Simulation summary

TaLaO4 (P-4m2) | DFT-PBE | volume 12.8 Å^3/atom [experiment: TaLaO4 (Cmc21): volume = 13.63 Å³/atom (diffraction)]